GGA-PBE predicts that AlSc3O6 (R3) (+3% uniaxial strain along [0001]) has an atomic volume of 11.2 A^3/atom.
MACE-MPA-0 (machine-learned potential) gives SbNbO4 (Pna21) (+0.5% biaxial strain in the (001) plane) an atomic volume of 14.7 A^3/atom. In experiments on unstrained SbNbO4 (Pna21), the volume is 13.47 Å³/atom (diffraction).
GFN1-xTB (tight binding) gives In6N5P (P3m1) (+1.6% biaxial strain in the (0001) plane) an atomic volume of 19.1 A^3/atom.
MACE-MPA-0 (machine-learned potential) gives WTiSi2 (Pmc21) (+1% uniaxial strain along [001]) (remark: doubtful: it relaxed to a cell whose proportions differ from the given one's by over 8%) an atomic volume of 14.2 A^3/atom.
PET-OMat-S (machine-learned potential) gives Nb2WCrN4 (Amm2) an atomic volume of 10.3 A^3/atom.
MACE-MPA-0 (machine-learned potential) predicts that Ti2Pt2GeSi (Pmn21) (+0.5% uniaxial strain along [010]) has an atomic volume of 15.5 A^3/atom.
Stillinger-Weber (force field) predicts that CdZnSe2 (R3m) has an atomic volume of 25.1 A^3/atom.
r²SCAN predicts that LiBGeO4 (I-4) has an atomic volume of 10.0 A^3/atom. Experimentally, it has a volume of 9.99 Å³/atom (diffraction).
MACE-MPA-0 (machine-learned potential) predicts that zinc tungstate (ZnWO4) (P2/c) (+1.5% uniaxial strain along [100]) has an atomic volume of 11.7 A^3/atom. In experiments on unstrained ZnWO4 (P2/c), the volume is 11.07 Å³/atom (293 K, diffraction).
MACE-MPA-0 (machine-learned potential) predicts that MgCdAl4O8 (F-43m) has an atomic volume of 10.3 A^3/atom.
GGA-PBE gives LaRu3Si2 (P6/mmm) an atomic volume of 16.9 A^3/atom. As measured, LaRu3Si2 (P63/m) has a volume of 16.55 Å³/atom (diffraction).
PET-OMat-S (machine-learned potential) gives Cd2PI (R3m) (+1% uniaxial strain along [1-100]) an atomic volume of 34.0 A^3/atom.
PET-OMAD-S (machine-learned potential) predicts that MgGa2As2 (Cmmm) has an atomic volume of 20.2 A^3/atom.
GGA-PBEsol predicts that MgZnGaAl3O8 (R3m) (+1.6% biaxial strain in the (0001) plane) has an atomic volume of 10.0 A^3/atom.
CHGNet 0.3.0 (machine-learned potential) predicts that tetragonal SRO (I4/mcm) has an atomic volume of 12.5 A^3/atom. As measured, SrRuO3 (Pnma) has a volume of 12.08 Å³/atom (diffraction).
EAM (force field) predicts that FeCoNi (Amm2) has an atomic volume of 11.2 A^3/atom.